compound & space group & case & measured & functional & remark & result \\
\hline
TiCrAlC & P-6m2 & (11-20) surface, 4.4 Å film & - & r²SCAN+rVV10 & - & density of states within about 0.2 eV of the Fermi energy 0.495 states/eV per atom \\
LiPoO$_2$Br(0 1 0) surface & P2$_1$/m, No. 11 & 8.2 Å slab & - & HSE06 & - & mean NN distance 2.070 Å; geometric slab thickness excluding atomic radii 6.324 Å; minimum distance between any two atoms 1.863 Å \\
PdZrMoSe$_6$ (palladium zirconium molybdenum selenide) & Cm, No. 8 & - & - & r²SCAN+rVV10 & - & density of states within about 0.4 eV of the Fermi energy 0.259 states/eV per atom \\
OsHCl$_6$ & C2/m, No. 12 & Tc incorporated on the Os sublattice (Tc$_{Os}$), 1/4 substitution & - & HSE06 & - & theoretical energy gap between occupied and unoccupied states 0.979 eV; net spin magnetisation per cell 1 Bohr magnetons; largest local magnetic moment (spin contribution) 1.802 Bohr magnetons \\
Cd$_4$Sn$_2$Se$_3$S$_5$ & Pm, No. 6 & - & - & HSE06 & - & ΔE$_f$ -0.59 eV atom⁻¹ \\
intermetallic Pt$_5$PdZn$_4$(1 0 1) surface & P4/mmm, No. 123 & 11.1 Å slab & - & r2SCAN & - & density of states within about 0.2 eV of the Fermi energy 0.450 states/eV per atom \\
CdCN2 & R-3m & - & - & r2SCAN & - & theoretical smallest direct gap 2.787 eV \\
ZnV$_2$O$_6$ (zinc vanadium oxide) & C2, No. 5 & Pd incorporated on the Zn sublattice (Pd$_{Zn}$), 1/4 substitution & undoped ZnV2O6 (C2/m): band gap = 2.09 eV (powder, diffuse reflectance) & HSE06 & doubtful: this method may have relaxed the cell to another structure than the given one & theoretical maximum bandgap in the neighbourhood of the Fermi energy 2.585 eV; theoretical energy gap between occupied and unoccupied states 2.585 eV \\
GaAlSeS & P3m1, No. 156 & - & - & rVV10 & - & frequency of the lowest Γ-point optical mode (negative values denote imaginary frequencies) 74.91 cm-1 \\
TiNiSi-type MnCoGe & - & - & saturation moment per atom = 1.29 μB (TiNiSi type) & PBEsol & - & magnetic moment 1.20 Bohr magnetons per atom \\
intermetallic FeIr$_4$ & C2/m, No. 12 & - & - & r²SCAN+rVV10 & - & density of states within about 0.4 eV of the Fermi energy 0.772 states/eV per atom; largest local magnetic moment (spin contribution) 3.204 Bohr magnetons \\
SnHgS$_2$ (tin mercury sulfide) & P$\bar{3}$m1, No. 164 & - & - & r2SCAN & - & cell parameter a 3.657 Å; c-axis lattice parameter 9.226 Å; D$_{calc}$ 5.957 g/cm^3; mean NN distance 2.845 Å; minimum distance between any two atoms 2.574 Å \\
Cs2LuAgF6 & Fm-3m & (110) surface, 9.7 Å film & - & N12-SX & - & valence band maximum below the vacuum level 6.63 eV \\
Na$_4$MgGe$_2$Se$_6$ & C2, No. 5 & - & - & HSE06 & - & average distance from Ge to its 4 nearest neighbors 2.369 Å \\
Ba$_3$SiO & Pnma, No. 62 & neutral Si vacancy defect (Vac$_{Si}$), 40-atom cell, μ$_i$ = μ$_i$(pure element) & - & SevenNet-l3i5 (machine-learned potential) & doubtful: it relaxed to a cell whose proportions differ from the given one's by over 8% & defect formation enthalpy ΔH$_f$ 0.22 eV \\
intermetallic Pd$_5$Au & C2/m, No. 12 & neutral Au antisite on the Pd site (Au$_{Pd}$) (site 3 of 3), 36-atom simulation cell & - & HISS & - & density of states within about 0.4 eV of the Fermi energy 1.005 states/eV per atom \\
MgHgS$_2$ (magnesium mercury sulfide) & Cm, No. 8 & - & - & MS2 & doubtful: it includes the strain energy of another functional's geometry & ΔE$_f$ -0.84 eV atom⁻¹ \\
Li$_2$AgAsSeS$_3$ & Cm, No. 8 & - & - & HSE06 & - & cell volume per atom 21.7 Å^3/atom \\
Nb$_2$Sn$_3$S$_6$Se$_4$ & Cm, No. 8 & - & - & r²SCAN+D3(BJ) & doubtful: the gap is so narrow that the bands may be crossed or inverted & theoretical bandgap energy 0.14 eV \\
Ag$_2$CdGeS$_4$ & Pna2$_1$, No. 33 & Sn incorporated on the Ge sublattice (Sn$_{Ge}$), 1/4 substitution & - & HSE06 & - & energy of substitution 0.00 eV \\
YTlSeTe & R3m, No. 160 & Sn incorporated on the Y sublattice (Sn$_{Y}$), 1/7 substitution & - & MS0 & - & theoretical maximum bandgap in the neighbourhood of the Fermi energy 1.264 eV; theoretical energy gap between occupied and unoccupied states 0.000 eV \\
Ca$_4$NAsTe & Cmcm, No. 63 & P incorporated on the As sublattice (P$_{As}$), 1/4 substitution & - & LDA & doubtful: it includes the strain energy of another functional's geometry & energy of substitution 0.31 eV \\
BaAuSn & Imm2 & (100) surface, 9.9 Å film & - & r²SCAN+SOC & - & density of states within about 0.2 eV of the Fermi energy 0.310 states/eV per atom \\
intermetallic Fe$_2$Co$_2$Al & R$\bar{3}$m, No. 166 & - & - & r2SCAN & - & magnetic moment 1.69 Bohr magnetons per atom \\